DFT results

DFT (PBE) predicts that fluorite-type PtSn2 (-2.4% isotropic strain within the (001) plane) has a volume of 23.3 Å^3/atom. When unstrained PtSn2 (Fm-3m) is measured, the volume is 22.25 Å³/atom (diffraction).
PET-OMat-S (machine-learned potential) predicts that Ir3Pd in Pm-3m has a compression modulus of 286 GPa.
r2SCAN meta-GGA gives Sr3V2O8 (strontium orthovanadate) in R-3m (+2.4% [0001] uniaxial strain) an energy relative to the unstrained structure of 3.903 meV/atom and a stress along the uniaxial loading direction (positive for tension) of 3.659 GPa.
DFT (PBE) gives TaMoPt4Si6 in Pm a ΔH_f of -0.63 eV per atom.
PBE+D3(BJ) gives Bi4SeTe5 in Cm a computed energy gap of 0.00 eV.
DFT (PBEsol) gives ZrGe2Si3N8 in C2 an electron band mass of 0.45 m_e.
DFT-LDA predicts that Mo2SSe3 in P3m1 (+3.6% [0001] uniaxial strain) has a hole conductivity effective mass (directional harmonic mean) of 1.428 m_e.
MACE-MPA-0 (machine-learned potential) gives Os2GaP in P21 a compression modulus of 184 GPa.
MACE-MPA-0 (machine-learned potential) gives Si8C7Ge in P3m1 (remark: doubtful: it includes the strain energy of another functional's geometry) a ΔH_f of -0.13 eV per atom.
MACE-MPA-0 (machine-learned potential) gives RhCoAl2 in P4/mmm (-0.75% [100] uniaxial strain) a wavenumber of the lowest-lying optical phonon at the Brillouin zone centre (negative if imaginary) of 168.4 1/cm.
DFT (PBE) predicts that otavite (cadmium carbonate) (-0.75% isotropic strain within the (10-10) plane) has an electron band mass of 0.57 m_e.
DFT (PBE) predicts that GaAlPSb in P3m1 has a VRH shear modulus G of 31.95 GPa, a VRH Young's modulus of 80.99 GPa, an elastic stiffness coefficient c11 of 101.1 GPa, an elastic stiffness coefficient c12 of 42.93 GPa, an elastic stiffness coefficient c13 of 26.46 GPa and an elastic stiffness coefficient c33 of 129.2 GPa.